Within PET-OMat-S (machine-learned potential), Zn5S2Se2Te (I-4m2, No. 119) is found to have a lowest optical-branch frequency at the BZ center (negative for an imaginary mode) of 47.17 cm-1.

Within PBE+D4, the (010) surface of InAl2PAs2 (Cm) (4.1 Å film) is found to have an ionization energy of 5.50 eV.

Within hybrid DFT (HSE06), a neutral Cl vacancy in rock-salt RbCl (Fm-3m) (32-atom cell) (remark: doubtful) is found to have a net spin magnetisation per cell of 1 μB.

Within DFT (LDA), Ca2SnGe (010) (Amm2, No. 38) (9.3 Å film) is found to have a DOS within ~0.2 eV of E_F of 0.654 states/eV per atom.

Within DFT (PBEsol), a (10-10)-oriented film of RuAl2 (about 15 Å thick ({211} on the underlying cubic axes)) is found to have a cell parameter a of 2.862 Å, a b lattice parameter of 6.232 Å, a ⟨d_NN⟩ of 2.509 Å and a z_max − z_min of the atomic positions of 13.76 Å.

MgCd7S4Te2Se2 (Pm, No. 6) was studied in PW91, where its directionally averaged hole effective mass (harmonic mean) equals 0.250 mₑ.

Mg4ZnO5 (100) (C2/m, No. 12) (17.2 Å film) was studied in DFT (PBEsol), where its specific surface energy equals 3.08 J m-2.

Within DFT (PBE), GaAl4As4Sb (11-20) (R3m, No. 160) (4.1 Å film) is found to have a specific surface energy of 0.48 J m-2.

Nb2Se3 (P21/m) was studied in DFT (PBE), where its cell parameter a equals 6.640 Å, its b lattice parameter equals 3.438 Å, its c equals 9.280 Å, its mass per unit volume equals 6.831 g/cm³, its ⟨d_NN⟩ equals 2.588 Å and its interaxial angle β in the conventional cell equals 104.0 deg. In experiments on it, a = 6.503, b = 3.434, c = 9.215 Å (diffraction, on the paper's own axes) and the density is 7.012 g/cm³ (Mo2S3 type, X-ray density, X-ray diffraction).

Within PBE+D3(BJ), HfTaS2Te2 (P2/m, No. 10) is found to have an E_form of -0.95 eV per atom.

Within HSE06@PBE, BaCO3 (11-20) (R3m, No. 160) (5.4 Å film) is found to have a calculated lowest direct bandgap of 5.669 eV.

Within DFT (PBEsol), a neutral aluminum-on-gallium antisite defect (site 3 of 5) in Ga5AlN6 (Cm, No. 8) (24-atom cell, from the pure elements) is found to have a defect formation energy of -1.75 eV.